DFT results

In the lab, Na2In2SiS6 (Cc) shows a volume of 24.43 Å³/atom (293 K, diffraction). We ran r2SCAN on Na₂In₂SiS₆ (Cc) and found that its V/N is 25.2 Å³/atom.
When Mo2N (phase not stated) is measured, the work function is 5.33 eV. When Mo₂N (0001) (P6₃/mmc) is calculated with r2SCAN, the WF is 5.57 eV.
When Zr₃S (121) (P4₂/n) is calculated with r2SCAN+rVV10, the surface energy σ is 1.77 J/m².
When GaIrO₄ (Cmmm) is calculated with r2SCAN, the crystal density is 8.69 g cm⁻³, the E_compound − E_competing phases is 20 meV per atom, the atomisation energy per atom is 4.88 eV atom⁻¹ and the N(EF) is 0.02 per eV per atom.
We ran r2SCAN+rVV10 on RbSbSe2 (P-1) and found that its bulk elastic modulus is 19 GPa.
When interstitial F in Y2Zr2N3 (C2/m) is calculated with r2SCAN, the binding energy of an extra fluorine atom to the host lattice is 4.31 eV, the excess volume of the cell with one added F atom over the pristine cell is 2.3 Å³ and the change in the cell's net magnetic moment due to a single fluorine interstitial is 0.00 μB.
When Mg₂Te₃O₈ (C2/c) is calculated with HSE06+D3, the net spin moment is 0.00 μB/atom.
When Pd₃Ge (101) (I4/mcm) is calculated with r2SCAN, the r²SCAN adsorption energy of H is -0.57 eV, the E_ads of CO (r2SCAN) is -1.746 eV and the ΔE(H*) − ΔE(CO*) computed with r2SCAN is 1.18 eV.